DFT results

Compound & Symmetry & System & Functional & Remark & Result & expt. \\
\hline
Y4CoNi3Sn2 & Cm & -1.5% biaxial strain in the (010) plane, other dimensions held & r²SCAN & - & electronic density of states near the Fermi level (within about 0.2 eV) 0.637 states/eV per atom; strain energy 6.316 meV atom⁻¹; ⟨σ∥⟩ (tension positive) -3.494 GPa & - \\
In2AuSc3 & P4/mmm & - & TPSS & - & electronic density of states near the Fermi level (within about 0.2 eV) 0.914 states/eV per atom & - \\
AgCu2Au & I-4m2 & - & PET-MAD-S 1.6 (machine-learned potential) & - & V/N 15 Å³ per atom & - \\
Ga3PdCa3Ge2 & P-62m & - & r²SCAN & - & a-axis length 6.966 Å; unit-cell parameter c 4.354 Å; D_calc 5.274 g/cm3; average distance from each atom to its closest neighbor 2.797 Å; smallest first-neighbour distance of calcium 2.940 Å; distance from Ca to its farthest first-shell neighbor 3.607 Å & - \\
AlO & Imm2 & -3% (010) biaxial strain, out-of-plane dimension fixed & r²SCAN & - & calculated smallest direct gap 2.505 eV & - \\
Zr2STe3 & P-3m1 & - & DFT-LDA & - & electronic density of states near the Fermi level (within about 0.4 eV) 0.312 states/eV per atom & - \\
CH8N4O4Te & P-1 & +1% biaxial strain in the (100) plane & rVV10 & - & orientationally averaged effective hole mass (harmonic average) 2.856 m₀; strain energy 0.084 meV atom⁻¹; ⟨σ∥⟩ (tension positive) 0.100 GPa & - \\
hexagonal WC & - & under uniaxial strain of +2.4% in the [1-100] direction, other dimensions fixed & GGA-PBEsol & - & electronic density of states near the Fermi level (within about 0.2 eV) 0.153 states/eV per atom; average Fermi velocity 5.195 10⁵ m/s; strain energy 12.17 meV atom⁻¹; applied uniaxial stress (σ > 0 for tension) 16.46 GPa & - \\
C10H2I2O2S2 & P21/c & P = 1.5 GPa & rVV10 & - & effective mass of electrons 2.18 m₀ & - \\
Ta2Li2SeTe3 & P3m1 & P = 4 GPa & HSE & - & calculated smallest direct gap 1.242 eV; orientationally averaged effective hole mass (harmonic average) 0.634 m₀ & - \\
C16H4Cl4N4 & P-1 & (001) plane strained biaxially by -0.5% & rVV10 & - & V/N 12 Å³ per atom & unstrained C16H4Cl4N4 (P-1): volume 12.89 Å³/atom (296 K, diffraction) \\
RhNb & Pmma & - & r²SCAN & - & a-axis length 4.582 Å; lattice parameter b 2.808 Å; unit-cell parameter c 4.889 Å; D_calc 10.34 g/cm3; average distance from each atom to its closest neighbor 2.741 Å & a = 4.51, b = 2.813, c = 4.808 Å (diffraction, on the paper's own axes) \\
Sc2Fe6N & P4/mmm & - & PBEsol+DMFT & - & largest persistent d-electron local moment in the paramagnet 1.513 Bohr magnetons; maximum short-time (τ = 0) d-shell moment 2.163 Bohr magnetons & - \\
Li4HfSc5 & P4/mmm & - & PET-OMat-S (machine-learned potential) & - & bulk modulus 37 GPa & - \\
Fe2Co9Pd & P3m1 & - & DFT-LDA & - & electronic density of states near the Fermi level (within about 0.4 eV) 1.289 states/eV per atom; spin polarisation of the electronic states near the Fermi level -18.89 %; maximum site-projected spin moment 2.528 Bohr magnetons & - \\
Cd5STe4 & C2/m & - & GGA-PBEsol & - & ΔHf -0.3 eV/atom & - \\
Ta2WB6 & R-3m & +2% uniaxial strain along [11-20], other dimensions held & vdW-DF-C09 & - & electronic density of states near the Fermi level (within about 0.2 eV) 0.376 states/eV per atom & - \\
CaBi2O6 & P-31m & +1% biaxial strain in the (10-10) plane & r²SCAN & doubtful: two programs disagree under PBEsol & calculated smallest direct gap 1.755 eV & - \\
Zn2Ag3CuSi2S8 & P1 & -1% [010] uniaxial strain & MACE-MPA-0+D3(BJ) (machine-learned potential) & - & strain energy 0.316 meV atom⁻¹; applied uniaxial stress (σ > 0 for tension) -0.509 GPa & - \\
Ta2Mg2O7 & C2/m & - & r²SCAN & without LO-TO splitting & highest-frequency Γ mode without LO–TO splitting 965 cm⁻¹ & - \\
RbKCdTe & F-43m & - & optB88-vdW & - & V/N 38 Å³ per atom & - \\
Li3TaO4 & Pmn21 & at 7.5 GPa & HSE & - & calculated bandgap 5.5 eV & Li3TaO4 (alloy, Fm-3m) at ambient pressure: band gap 4.65 eV \\
Ga2NiCo3 & P-3m1 & - & GGA-PBEsol & - & electronic density of states near the Fermi level (within about 0.2 eV) 0.879 states/eV per atom; spin polarisation of the electronic states near the Fermi level -42.03 %; maximum site-projected spin moment 0.577 Bohr magnetons & - \\
Sr2CdGeN & P21/m & -1% biaxial strain in the (001) plane & r²SCAN & - & a-axis length 7.515 Å; lattice parameter b 3.799 Å; unit-cell parameter c 9.073 Å; D_calc 5.038 g/cm3; average distance from each atom to its closest neighbor 2.425 Å; smallest first-neighbour distance of cadmium 2.168 Å & - \\